Computed values

Crystal; Space group; Case; Theory; Remark; Result; experiment
Sr2MgWO6; Fm-3m; +1.2% biaxial strain in the (001) plane; HSE06@PBE; -; theoretical lowest direct bandgap 4.658 eV; unstrained Sr2MgWO6 (I4/m): optical gap 3.6 eV (at room temperature, from the onset of optical absorption)
AlIn2GaAs4; P-42m; uniaxially strained by +1.6% along [001], zero transverse strain; DFT-r2SCAN; -; "⟨d_NN⟩ 2.527 Å; shortest Al–neighbor distance in the first coordination shell 2.490 Å; distance from Al to its farthest first-shell neighbor 2.490 Å"; -
La2YAl3O9; Cmmm; -0.8% biaxial strain in the (001) plane; MACE-MPA-0 (machine-learned potential); -; volume 10.7 Å³ per atom; -
AlB2Sb3; Cmc21; at 16 GPa; DFT-PBE; -; theoretical E_g 0.00 eV; -
Ba2Ta2O7; Fd-3m; -; DFT-PBE; -; effective mass of electrons 0.80 m₀; -
Si3N4; Fd-3m; constrained to the Ge3N4 lattice; DFT-PBEsol; -; static k value 17.3; unstrained Si3N4 (amorphous): static permittivity 7 (low-frequency)
SnSiO4; Cmmm; [001], [010] shear strain component = +2.25%; DFT (LDA); -; "direction-averaged hole mass m_h (harmonic mean) 1.298 m₀; strain-induced change in total energy 1.295 meV/atom; shearing stress 1.917 GPa"; -
GaN5O14; I-4; under 4.5 GPa pressure; r²SCAN+D3(BJ); -; "a-axis lattice constant 8.467 Å; c 5.701 Å; crystal density 2.956 g cm⁻³; ⟨d_NN⟩ 1.264 Å; shortest O–neighbor distance in the first coordination shell 1.134 Å; distance from O to its farthest first-shell neighbor 1.337 Å"; GaN5O14 (I-4) at ambient pressure: a = 9.277, c = 6.115 Å (single crystal, 298 K, single-crystal X-ray diffraction)
PbSi5C3Ge3; P3m1; -; DFT-PBEsol; -; enthalpy of formation 0.14 eV/atom; -
Nb5TiN6; P-3m1; -; SevenNet-l3i5 (machine-learned potential); -; lowest optical-branch frequency at the BZ center (negative for an imaginary mode) 61.09 1/cm; -
Sn2ZrTiO6; P4mm; under 2 GPa pressure; DFT-HSE06; doubtful: the step to a band edge, which was taken from another method's bands, may not hold here; theoretical lowest direct bandgap 3.579 eV; -
Cd2Zn2Se2TeS; P3; -; PBE+D3(BJ); doubtful: it includes the strain energy of another functional's geometry; ΔE vs. P3m1 order -21.66 meV/atom; -